DFT results

According to OFR2, Y2Pt3Si (R-3m) has a V/N of 17.7 Å³ per atom.
According to r²SCAN, Bi2 O2 Te1 (I4/mmm) (+1.6% biaxial strain parallel to (110)) has a V/N of 20.8 Å³ per atom.
According to MGGAC, Al1 Hf1 Ir1 Os1 (F-43m) has an orientationally averaged effective hole mass (harmonic average) of 0.172 m₀.
At the r2SCAN+rVV10 level, Cu2 Mg3 Si2 Zn1 (P3m1) shows a density of states N(E) averaged over approximately E_F ± 0.2 eV of 0.249 states/eV per atom.
According to r²SCAN, TiNiCo4 (F-43m) (remark: doubtful) has a net magnetization of 1.05 μB/atom.
According to HSE12s, As1 Cu2 Si1 Sr1 (I4mm) has a theoretical energy band gap of 0.00 eV.
At the GGA-PBEsol level, Mo1 Si4 Ti1 V2 (Pm) shows a bulk modulus B_0 of 188 GPa.
According to vdW-DF2, low-pressure Mg3BN3 (+0.5% biaxial strain parallel to (11-20)) has a V/N of 12.9 Å³ per atom. When unstrained Mg3BN3 (P63/mmc) is measured, the volume is 12.46 Å³/atom (diffraction).
According to MACE-MPA-0 (machine-learned potential), Cs3 Sb1 Te3 (R3m) has an arithmetic mean of the Voigt and Reuss shear moduli of 2.51 GPa, an isotropic Young's modulus in the Voigt–Reuss–Hill (VRH) scheme of 6.45 GPa, an elastic constant C11 of 5.79 GPa, an elastic constant C12 of 1.96 GPa, an elastic constant C13 of 4.66 GPa and an elastic constant C33 of 21.21 GPa.
According to PET-OMAD-S (machine-learned potential), Ca3 In1 O1 (Pm-3m) has a lowest optical phonon frequency at Γ (imaginary shown as negative) of 118.2 cm^-1.
According to PBEsol+DMFT, Mn2BiSe (C2/m) has a largest screened d-shell local moment in the paramagnetic phase of 4.061 μB and a maximum equal-time d-shell moment of 4.133 μB.
According to EAM (force field), Pd1 Pt1 Ti6 (Pm-3) has a bulk modulus B_0 of 128 GPa.
According to MS-PBEl, Al1 B2 Ga2 N5 (Cm) (remark: doubtful) has an orientationally averaged effective hole mass (harmonic average) of 0.809 m₀.
At the r²SCAN level, Pd2 V1 (Immm) (remark: without LO-TO splitting) shows a highest Γ-point phonon frequency of 226 cm^-1.
According to rev-vdW-DF2, B1 N1 (Fmm2) (-2% biaxial strain parallel to (010)) has a mean biaxial stress (tension positive) of -23.82 GPa.
At the HSE level, Pt1 Se3 Te1 Zr1 (P3m1) (constrained to the HfZrSe3Te lattice) shows a theoretical energy band gap of 0.00 eV.